Computed values

Within HSE12s, HfNZr$_2$ (C2, monoclinic) is found to have a N(E) within ~0.4 eV of E$_F$ of 0.385 states/eV per atom and a mixing energy relative to Hf$_3$N and Zr$_3$N in the P6322 structure of -1.004 meV atom⁻¹.

Within PBEsol+SOC, CsCl-type AlCo is found to have a N(E) within ~0.4 eV of E$_F$ of 0.488 states/eV per atom.

Co$_3$NiRh$_2$ (C2/m, monoclinic) was studied in HSE06, where its theoretical band gap equals 0.0 eV.

Within PBEsol, Ca2NiPtN (P4/mmm) is found to have a N(E) within ~0.2 eV of E$_F$ of 0.409 states/eV per atom, a G$_{VRH}$ of 50.66 GPa, an E$_{VRH}$ of 129.2 GPa, a C$_{11}$ of 155.6 GPa, a C$_{12}$ of 37.79 GPa and a C$_{13}$ of 50.71 GPa.

Within PBEsol, Ag$_2$AlF$_6$Li (Fm$\bar{3}$m, cubic) is found to have a CBM effective mass of 0.45 m₀.

Within MS-B86bl, Cu$_2$IrZn (P4/mmm, tetragonal) is found to have a N(E) within ~0.2 eV of E$_F$ of 0.485 states/eV per atom and a Fermi velocity averaged over the Fermi surface of 5.085 10⁵ m/s.

CNVZr (P4/nmm, tetragonal) (lattice fixed to that of VTiCN) was studied in AM05, where its N(E) within ~0.2 eV of E$_F$ equals 0.461 states/eV per atom.

As measured, KLaO2 (R-3m) has a volume of 18.49 Å³/atom (diffraction). KLaO2 (P63/mmc) was studied in r2SCAN+D3(BJ)-ATM, where its atomic volume equals 18 Å³ per atom.